Computed values

ZrRuMnAl in F$\bar{4}$3m, cubic (uniaxially strained by +1.6% along [001]) was studied in PBEsol, where its ρ$_{calc}$ equals 7.676 g/cm^3, its ⟨d$_{NN}$⟩ equals 2.681 Å, its shortest Al nearest-neighbour distance equals 2.681 Å, its maximum first-shell bond length around aluminum equals 2.681 Å and its average Poisson strain equals -0.536 %.
Within HSE06, Sc$_{2}$CuAl$_{3}$ in P3m1, trigonal (using the Sc$_{2}$CuGa$_{3}$ cell parameters) is found to have an elastic modulus C$_{33}$ of 133.1 GPa, an elastic modulus C$_{44}$ of 86.96 GPa, a VRH Poisson's ratio of 0.208, a speed of sound (longitudinal, polycrystalline) of 7.255 km s⁻¹, an aggregate shear-wave velocity V$_{S}$ of 4.407 km s⁻¹ and a Debye characteristic temperature from elastic data of 559.4 K.
BaCa4Te3Se2 in Cm was studied in HSE06, where its calculated VBM–CBM gap equals 2.35 eV.
C$_{4}$H$_{4}$I$_{2}$ZnN$_{2}$ in Imma, orthorhombic (external pressure of 6 GPa) was studied in sX-LDA, where its calculated VBM–CBM gap equals 1.71 eV.
Within PBEsol+DMFT, MoCu5 in Cmmm is found to have a calculated VBM–CBM gap of 0.00 eV.
Within r2SCAN, Y$_{3}$PdZn$_{2}$Al$_{3}$ in P$\bar{6}$2m, hexagonal is found to have a formation energy of -0.69 eV/atom.
Within mBEEF, Ca2RuPtO6 in C2/m is found to have a magnetic moment of 0.20 μB/atom.
ordered Cs$_{0.5}$K$_{2}$Li$_{0.5}$Bi in P3m1, trigonal was studied in PBEsol, where its average DOS within approximately ±0.2 eV of the Fermi level equals 0.410 states/eV per atom.
Within r2SCAN, In$_{4}$Al$_{3}$P$_{6}$As in R3m, rhombohedral is found to have a lattice parameter a of 4.062 Å, a c of 69.81 Å, a ρ$_{calc}$ of 3.999 g/cm^3 and a ⟨d$_{NN}$⟩ of 2.451 Å.
LaMnPtGe2 in I-4m2 (-3% biaxial strain in the (001) plane) was studied in PBEsol, where its average volume per atom equals 18.1 A^3/atom.
Within PBEsol, Ni6Cu2Sn4BiSb in P1 is found to have an average DOS within approximately ±0.4 eV of the Fermi level of 0.477 states/eV per atom.
Ta3HfO8 in I-42m (on the lattice of Ta3TiO8) was studied in HSE06, where its calculated VBM–CBM gap equals 0.00 eV.
AuLi8 in I4/mmm was studied in PET-MAD-S 1.6 (machine-learned potential), where its elastic modulus C$_{44}$ equals 17.63 GPa, its VRH Poisson's ratio equals 0.258, its speed of sound (longitudinal, polycrystalline) equals 3.818 km s⁻¹, its aggregate shear-wave velocity V$_{S}$ equals 2.181 km s⁻¹ and its Debye characteristic temperature from elastic data equals 275.4 K.
Within SevenNet-l3i5 (machine-learned potential), Ba$_{2}$CuSi$_{2}$O$_{7}$ in P$\bar{4}$2$_{1}$m, tetragonal is found to have an average volume per atom of 15.8 A^3/atom. Experiment gives Ba2CuSi2O7 (P-421m) a volume of 15.19 Å³/atom (diffraction).
TiFe$_{3}$ in Pm$\bar{3}$m, cubic was studied in r2SCAN+SOC (remark: doubtful), where its magnetic moment equals 1.43 μB/atom.
Within rMS-RPBEl, FePt$_{2}$Ni in P4/mmm, tetragonal ((001) in-plane biaxial strain of +1.5%, no out-of-plane cell relaxation) is found to have an average DOS within approximately ±0.2 eV of the Fermi level of 0.673 states/eV per atom, an average Fermi velocity of 4.016 10⁵ m/s, a spin polarization near the Fermi level of -55.99 %, a largest single-site spin moment (m$_{max}$) of 3.379 μB, a strain energy per atom of 8.950 meV/atom and a half-trace of the in-plane stress tensor (compression negative) of 7.277 GPa.
Within rVV10, C28H24N2O4S4 in P-1 (at 1 GPa) (remark: doubtful: the cell isn't fully relaxed) is found to have a lowest zone-center optical phonon frequency (negative if imaginary) of 52.88 cm^-1.
Within SevenNet-l3i5 (machine-learned potential), an ultrathin sheet of silver monofluoride (both in-plane lattice constants changed by +1%) is found to have a strain energy per atom of 1.681 meV/atom and a mean normal membrane stress (tension positive) of 0.898 N/m.
TiPt$_{9}$Cu$_{2}$ in P4/mmm, tetragonal was studied in PBEsol, where its average volume per atom equals 14.4 A^3/atom.
Within LDA, sodium hydroselenide in C2/m, monoclinic (remark: doubtful: it relaxed to a cell whose proportions differ from the given one's by over 8%) is found to have a direction-averaged hole mass m$_{h}$ (harmonic mean) of 0.859 m0, a median energy of optical excitations of 5.984 eV and a total-energy difference E − E_P4/nmm of 45.65 meV/atom.
Within LDA, L12 PdCu$_{3}$ (uniaxially strained by -0.75% along [110]) (remark: doubtful: the k-mesh, or the interpolation on it, may be too coarse) is found to have an average DOS within approximately ±0.2 eV of the Fermi level of 0.388 states/eV per atom and an average Fermi velocity of 6.793 10⁵ m/s.
In$_{2}$B$_{3}$N$_{3}$P$_{2}$ in I$\bar{4}$m2, tetragonal was studied in MS-B86bl (remark: doubtful), where its n(589 nm) equals 1.711 and its optical extinction coefficient at a wavelength of 589 nm equals 3.136.
Ba$_{2}$IrO$_{6}$ in Fm$\bar{3}$m, cubic was studied in MACE-MPA-0 (machine-learned potential), where its lowest zone-center optical phonon frequency (negative if imaginary) equals -68.56 cm^-1.
Ca$_{4}$Sn$_{2}$S$_{3}$O$_{5}$ in Pm, monoclinic (-0.5% (001) biaxial strain) was studied in HSE06, where its lattice parameter a equals 6.623 Å, its unit cell dimension b equals 3.450 Å, its c equals 10.95 Å, its ρ$_{calc}$ equals 3.925 g/cm^3, its ⟨d$_{NN}$⟩ equals 2.259 Å and its shortest Ca nearest-neighbour distance equals 2.245 Å.
Within PET-OMat-S (machine-learned potential), Nb$_{2}$WCo$_{4}$Cu in Pmmm, orthorhombic is found to have a Voigt–Reuss–Hill shear modulus of 86.88 GPa, a Hill-averaged Young's modulus of 228.6 GPa, a VRH Poisson's ratio of 0.316, a speed of sound (longitudinal, polycrystalline) of 5.521 km s⁻¹, an aggregate shear-wave velocity V$_{S}$ of 2.866 km s⁻¹ and a Debye characteristic temperature from elastic data of 404.8 K.
xenon in P6$_{3}$/mmc, hexagonal was studied in G0W0+BSE, where its binding energy of the lowest zero-momentum exciton equals 1.584 eV, its first bright exciton energy E$_{X}$ equals 7.848 eV and its refractive index at λ = 589 nm from the Bethe–Salpeter equation equals 1.492. When Xe (solid, Fm-3m) is measured, the exciton binding energy is 1 eV (single crystal, n=1 Frenkel exciton) and the refractive index is 1.49 (40 K).
Within r2SCAN, CaPt$_{2}$GaPb in P4/nmm, tetragonal (-0.8% (001) biaxial strain) is found to have a lattice parameter a of 4.185 Å, a c of 12.00 Å, a ρ$_{calc}$ of 11.18 g/cm^3, a ⟨d$_{NN}$⟩ of 2.752 Å, a shortest Ga nearest-neighbour distance of 2.542 Å and a maximum first-shell bond length around gallium of 2.542 Å.
Ti3S2SeTe3 in R3 (on the lattice of Hf3S2SeTe3) was studied in HSE06+D3(BJ), where its power reflection coefficient at 589 nm equals 44.55 %, its n(589 nm) equals 2.624, its optical extinction coefficient at a wavelength of 589 nm equals 2.408, its n(193 nm) equals 1.320 and its optical extinction coefficient at a wavelength of 193 nm equals 1.176.
Rb$_{3}$NbTe$_{4}$ in I$\bar{4}$3m, cubic was studied in MACE-MPA-0 (machine-learned potential) (remark: without LO-TO splitting), where its highest Γ-point phonon frequency equals 236 cm^-1.
ordered Cd$_{0.25}$Mg$_{0.75}$O in Pmm2, orthorhombic was studied in HSE03, where its E$_{onset}$ (α = 10 μm⁻¹) equals 4.027 eV, its power reflection coefficient at 589 nm equals 8.196 %, its n(589 nm) equals 1.802, its optical extinction coefficient at a wavelength of 589 nm equals 0.000, its n(193 nm) equals 1.835 and its optical extinction coefficient at a wavelength of 193 nm equals 0.314.
LaMnTiGe2 in I-4m2 was studied in PBEsol, where its average volume per atom equals 18.7 A^3/atom.
Sc$_{2}$In$_{3}$BN$_{6}$ in P3m1, trigonal was studied in HSE06, where its electron effective mass m* equals 0.36 m0.